| compound | symmetry | case | functional | remark | result | measured |
|---|---|---|---|---|---|---|
| CoSbSe(100) surface | P213 | spin polarisation off | r²SCAN | - | E_vac − E_VBM 4.97 eV | - |
| Li2MnF4 | P4122 | - | HSE06, on the structure from r2SCAN+U, of the electrons alone, at long wavelengths | - | RI 1.432; birefringence Δn 0.001 | - |
| Y3InSe6 | Cmc21 | - | r2SCAN+rVV10 | - | calculated bandgap 1.82 eV | - |
| GdBiFe2O6 | P21/m | (001) surface | r²SCAN | - | surface energy γ 1.10 J/m^2 | - |
| Pd3SnO8 | P21/c | - | HSE06 | - | calculated bandgap 1.77 eV | - |
| Ca2NiCoN2 | P42/mnm | - | r²SCAN | - | total magnetic moment per atom 0.17 μ_B/atom | - |
| Ga8As7P | F-43m | - | G₀W₀@r2SCAN | - | onset energy of fast electron-initiated impact ionization (G0W0) 5.7 eV; one-shot GW band gap adopted for the impact-ionization rate calculation 1.61 eV; onset of fast hole impact ionization (II) in one-shot GW 5.5 eV; G0W0 quasiparticle lifetime of electrons 15 eV above the conduction band minimum 0.55 fs | - |
| Cu3GeSe4 | I-42m | - | anisotropic Eliashberg theory in r2SCAN | - | anisotropic Migdal–Eliashberg critical temperature T_c calculated with r²SCAN 0.0 K | - |
| NaLiZnS2 | P3m1 | - | r²SCAN | - | total magnetic moment per atom 0.00 μ_B/atom | - |
| lanthanum monotelluride (LaTe) | P-6m2 | - | r²SCAN | the magnetic order is undecided | maximum local magnetic moment 0.34 Bohr magnetons; μ_0M 0.15 T; magnitude of the spin polarization at the Fermi level 16 %; magnetic energy difference ΔE = E_other − E_FM (lowest-energy other order) -0.2 meV per magnetic atom | - |
| K4Pr2Se2S5 | P2 | gap: HSE06, wavelength: 589, thickness: 500 | an independent-particle absorption spectrum (r2SCAN, shifted to HSE06's gap) | 4f levels left out | calculated blueshift of the optical absorption onset from the electronic band gap 0.24 eV; refractive index at 589 nm 2.41; refractive-index anisotropy at 589 nm 0.734 | - |
| W4Se5S3 | R3m | - | r2SCAN+rVV10 | - | crystal density 8.61 g cm⁻³; decomposition energy ΔE_d (compound minus competing phases) 7 meV/atom; cohesive energy per atom 5.41 eV/atom | - |
| MnCo6Ni | Fm-3m | - | r²SCAN | - | formation energy from the elements 0.01 eV/atom | - |
| YNiSi2 | Cmcm | spin-orbit: if heavy | r²SCAN | - | electrical resistivity of a square nanowire 8 nm wide at 300 K (r2SCAN, with any SOC correction) 28.6 micro-ohm cm | - |
| Bi8SiF6(01-1) surface | P1 | - | r²SCAN | - | surface energy γ 0.13 J/m^2 | - |
| RuOs2GaAlSi3 | P-1 | temperature: 300 | r²SCAN | - | 4ph scattering rate Γ_4ph normalised by the total rate for heat-carrying modes at 300 K (BTE with r2SCAN force constants) 5.5 %; Λ at κ_cum/κ_L = 0.5 (r2SCAN phonon BTE, 300 K) 72.0 nm | - |
| Li24B3As3(PO4)8 | P321 | - | HSE06 | - | calculated direct band gap 1.19 eV; calculated fundamental gap including spin–orbit effects 1.18 eV | - |
| SrTaS3 | Pnma | - | PBEsol | - | total magnetic moment per atom 0.00 μ_B/atom | - |
| YBiAl2O6 | R3 | - | r²SCAN | - | ion-clamped dielectric constant (r²SCAN) 4.86 | - |
| WCoPt | Imm2 | - | r²SCAN | - | bulk elastic modulus 275 GPa | - |
| PdGeS | P213 | temperature: 600, bands: hse06, carriers: holes, doping: 19 | phonons at Γ and the response to a field (r2SCAN+rVV10) | - | static dielectric constant ε_s (AMSET input) 33.1; effective polar phonon energy 31 meV | - |
| Li2CaSnS4 | I-42m | - | r2SCAN+rVV10 | - | elastic shear modulus 17 GPa; Young's modulus of elasticity 45 GPa | - |
| Tl3GeTe3 | R-3 | temperature: 600, bands: hse06, carriers: holes, doping: 19 | phonons at Γ and the response to a field (r2SCAN+rVV10) | - | static dielectric constant ε_s (AMSET input) 22.8; effective polar phonon energy 11 meV | - |
| BaLaNiNbO6 | P21/m | - | r2SCAN+U | - | formation energy from the elements -2.98 eV/atom | - |
| CsCuO | Ibca | - | r2SCAN+U | - | average volume per atom 24.3 Å³/atom | CsCuO (Ama2): volume = 25.60 Å³/atom (diffraction) |
| La3YO6 | R-3 | - | r²SCAN | - | bulk elastic modulus 125 GPa | - |
| Mn2TiGe | Fm-3m | j: 0.9, double counting: fixed, bands: r2scan, kelvin: 600 | r2SCAN+DMFT at 600 K with J = 0.9 eV and a fixed double counting | - | relative resistivity variation (assumed scattering rate 1/τ → 0.1/τ) 9 %; electronic thermal conductivity κ_e in the paramagnetic state at 600 K from DMFT 6.8 W/m-K | - |
| Sc2AsTe | P63/mmc | - | r²SCAN | - | total magnetic moment per atom 0.00 μ_B/atom | - |
| copper antimony ditelluride (CuSbTe2) | P3m1 | (11-20) face | r²SCAN | - | surface energy γ 0.22 J/m^2 | - |
| EuPd3Se4 | Pm-3n | - | r²SCAN | - | bulk elastic modulus 89 GPa | - |
| sodium disilicate (Na2Si2O5) | P21/c | - | r²SCAN | - | bulk elastic modulus 40 GPa | - |
| Te3SeO8 | P-1 | - | r2SCAN+D4 | - | total magnetic moment per atom 0.00 μ_B/atom | - |